hexagonal InGaO3 in P63/mmc, hexagonal; RPBE; lattice parameter a: 3.393 Å; lattice parameter c: 12.330 Å; vs observed: a = 3.31, c = 12.039 Å (diffraction)
A15 Cr3Ir; vdW-DF3-opt2; formation energy: -0.06 eV atom⁻¹
zirconium dodecaboride (ZrB12) in Fm-3m, cubic; r2SCANh; lattice parameter a: 7.382 Å; vs observed: a = 7.408 Å
marcasite-type osmium diphosphide in Pnnm, orthorhombic; LAK; formation energy: -0.52 eV atom⁻¹; vs observed: formation enthalpy -33 kcal/mol (298 K)
rock-salt SrO in Fm-3m; HSE06+D3 (remark: of the electrons alone, at long wavelengths); refractive index (RI): 1.84; optical birefringence: 0.000; vs observed: refractive index 1.87 (rock-salt, at 589 nm)
Cu2 S4 Sn1 Tl2 in Ibam, orthorhombic; optB88-vdW; lattice parameter a: 5.363 Å; length of lattice vector b: 11.481 Å; lattice parameter c: 13.598 Å; vs observed: a = 5.379, b = 11.268, c = 13.413 Å (175 K, diffraction, on the paper's own axes)
NbMn2 in P63/mmc; HSE; formation energy: 0.16 eV atom⁻¹; vs observed: formation enthalpy -45.04 kJ/mol (C14 Laves, MgZn2-type, 298 K, drop isoperibolic calorimetry in Ni bath)
α-titanium in P63/mmc, hexagonal; PBE+D3; incompressibility: 121 GPa; vs observed: bulk modulus 106 GPa (298 K)